| compound | symmetry | system | observed | theory | remark | result |
|---|---|---|---|---|---|---|
| wurtzite CdTe | P6₃mc, hexagonal | Cmc21 symmetry before relaxation | CdTe (4-coordinated): bulk modulus 42 GPa | r2SCAN | - | bulk modulus B 40 GPa |
| Cs₂Ge₂Br₃I₃ | Pmmm, orthorhombic | - | - | PBE | - | calculated band-gap energy 0.5 eV |
| MoW | Cmmm, orthorhombic | - | - | PBEsol | - | a 3.139 angstrom; cell length b 4.445 angstrom; c-axis lattice parameter 4.447 angstrom; ρ 14.97 g/cm^3; average nearest-neighbor distance ⟨d_NN⟩ 2.721 angstrom; minimum first-shell distance around Mo 2.721 angstrom |
| TiO₂-II | Pbcn, orthorhombic | - | TiO2 (anatase, I41/amd): smallest direct gap 3.5 eV | r2SCAN | - | calculated minimum direct energy gap 3.044 eV |
| TiTa2NbCo8 | R3m | - | - | r2SCAN | doubtful | V/N 13 Å3/atom |
| BaSrMoWO8 | I-4 | - | - | PBE | doubtful: it includes the strain energy of another functional's geometry | E_f -2.6 eV per atom |
| K2Te | Fm-3m | - | - | WC | - | calculated band-gap energy 2.2 eV |
| CrMoW₂N₄ | Cm, monoclinic | biaxially strained by +1.5% in the (100) plane | - | PBE | doubtful | a 12.17 angstrom; cell length b 2.874 angstrom; c-axis lattice parameter 4.983 angstrom; ρ 11.91 g/cm^3; average nearest-neighbor distance ⟨d_NN⟩ 2.117 angstrom; minimum first-shell distance around Cr 2.073 angstrom |
| Ru₃LaSi₂ | P6/mmm, hexagonal | - | Ru3LaSi2 (P63/m): volume 16.55 Å³/atom (diffraction) | optB86b-vdW | - | V/N 17 Å3/atom |
| EuH₂ | Pnma, orthorhombic | biaxially strained by -1.5% in the (001) plane | unstrained EuH2 (Pnma): band gap 1.85 eV (optical absorption) | PBEsol | - | calculated band-gap energy 0.2 eV |
| TaW3Mo2 | Cm | -2% uniaxial strain along [010] | - | PBEsol | - | V/N 16 Å3/atom |
| Sn₂Mo | P6₂22, hexagonal | - | - | LDA | - | ρ 9.863 g/cm^3; average nearest-neighbor distance ⟨d_NN⟩ 2.859 angstrom; a 5.143 angstrom; c-axis lattice parameter 7.351 angstrom; avg. NN distance at the Sn site (10 neighbors) 2.929 angstrom |
| Hf₂S₃Se | P3m1, trigonal | biaxially strained by -1.5% in the (0001) plane | - | PBE+D3(BJ) | - | elastic strain energy 5.946 meV atom⁻¹; ⟨σ_∥⟩ (tension positive) -2.582 GPa |
| NiTiSi₂ | P4/mmm, tetragonal | biaxially strained by +0.75% in the (110) plane | - | PET-OMAD-S (machine-learned potential) | - | V/N 12 Å3/atom |
| Zn3InScO6 | R3m | +2% uniaxial strain along [11-20] | - | PET-OMAD-S (machine-learned potential) | - | elastic strain energy 1.989 meV atom⁻¹; σ (uniaxial, tension positive) 2.538 GPa |
| CuNa₂Cl₃ | P3̄m1, trigonal | - | - | PET-MAD-S 1.6 (machine-learned potential) | - | V/N 20 Å3/atom |
| SnCdMgO₃ | P4mm, tetragonal | - | - | rev-vdW-DF2 | - | calculated band-gap energy 0.0 eV |
| AlRuNbTi | F4̄3m, cubic | under 10 GPa | - | PBE | - | V/N 15 Å3/atom |
| B2NP | P-6m2 | at 1.5 GPa | - | PBE+D3 | - | V/N 12 Å3/atom |
| In3Li5O4 | C2/m | - | - | PBEsol | - | DOS near E_F (about ±0.4 eV) 0.161 states/eV per atom |
| Zn₂Cd₂S₃Se | Pm, monoclinic | - | - | PET-OMAD-S+D3(BJ) (machine-learned potential) | - | V/N 22 Å3/atom |
| B2 AlNi | Pm3̄m, cubic | +1.2% strain applied along the [001] axis | - | EAM (force field) | without LO-TO splitting | highest Γ-point phonon frequency 324 cm-1 |
| MoTiN₂ | Pmm2, orthorhombic | - | - | PBEsol | - | maximum first-shell bond length around nitrogen 2.154 angstrom |
| D0a AlCu₃ | - | biaxially strained by -1% in the (001) plane | - | r2SCAN | - | a 4.149 angstrom; cell length b 5.082 angstrom; c-axis lattice parameter 4.523 angstrom; ρ 7.577 g/cm^3; average nearest-neighbor distance ⟨d_NN⟩ 2.537 angstrom; minimum first-shell distance around Al 2.541 angstrom |
| PbSiC₂ | Pmm2, orthorhombic | - | - | PBEsol | doubtful: it includes the strain energy of another functional's geometry | E_f 0.9 eV per atom |
| PdLi₂H₄ | I4/mmm, tetragonal | biaxially strained by -3% in the (001) plane | - | PBE | - | lowest optical-branch frequency at the BZ center (negative for an imaginary mode) 226.7 cm-1; average high-frequency dielectric constant 5.023 |
| σ-Ta2Al | P42/mnm | - | - | PBEsol | - | DOS near E_F (about ±0.4 eV) 0.623 states/eV per atom |
| Ru₂GeSi | Pmc2₁, orthorhombic | - | - | r2SCAN | - | DOS near E_F (about ±0.2 eV) 0.666 states/eV per atom |
| Fe₅Ni₃ | Cmm2, orthorhombic | under 12 GPa | - | PBEsol | - | a 3.102 angstrom; cell length b 3.625 angstrom; c-axis lattice parameter 14.61 angstrom; ρ 9.205 g/cm^3; average nearest-neighbor distance ⟨d_NN⟩ 2.373 angstrom; avg. NN distance at the Ni site (8 neighbors) 2.378 angstrom |
| lonsdaleite Ge | - | biaxially strained by -0.8% in the (101̄0) plane | - | LDA | - | elastic strain energy 1.506 meV atom⁻¹; ⟨σ_∥⟩ (tension positive) -1.336 GPa |
| PtSnSe₄ | - | sheet | - | HSE06 | - | ionization energy 6.1 eV |
| HfPd5 | F-43m | - | - | MS2 | - | DOS near E_F (about ±0.2 eV) 0.642 states/eV per atom |